Simulation summary

Formula & Space group & measured & Method & Result \\
\hline
YOF (yttrium oxyfluoride) & Pnma & YOF (R-3m): volume = 13.10 Å³/atom (diffraction) & DFT (r2SCAN) & volume 14 Å3/atom \\
Mg₂Ni₂Ga & C2/c & - & DFT (r2SCAN) & interband imaginary permittivity ε″ at 3 eV 13; interband imaginary permittivity ε″ at 5 eV 5.4 \\
Ti₂Pd₂Au₃ & C2/m & - & DFT (r2SCAN) & N(EF) 0.55 per eV per atom \\
LiErSn & P63mc & - & DFT (r2SCAN) & volume 22 Å3/atom \\